Simulation summary

Within r²SCAN, In₂Li₂GeSe₆ (010) (Cc, #9) is found to have a surface energy of 0.34 J/m2.
LaGeSe₃ (P2₁/c, #14) was studied in r²SCAN+rVV10, where its bulk modulus equals 46 GPa.
Within r²SCAN+rVV10, Zr₂HfN (C222₁, #20) is found to have a volume of 17.9 Å³/atom.
Within r²SCAN+rVV10, Pd₅Se₂ (C2/c, #15) is found to have a volume of 16.2 Å³/atom.
Experimentally, Sn2GaNb5 (I4/mcm) has a volume of 18.13 Å³/atom (diffraction). Within r²SCAN, Sn₂GaNb₅ (I4/mcm, #140) is found to have a volume of 18.4 Å³/atom.
Within r²SCAN, GaZr₄C₃ (101̄0) (P6₃/mmc, #194) is found to have a surface energy of 1.93 J/m2.
Within r²SCAN+rVV10, the (10-10) surface of Hf3Sn (P63/mmc) is found to have a surface energy of 1.80 J/m2.
Within r²SCAN+rVV10, CuPbAsO₄ (P1̄, #2) is found to have a formation energy of -1.26 eV/atom.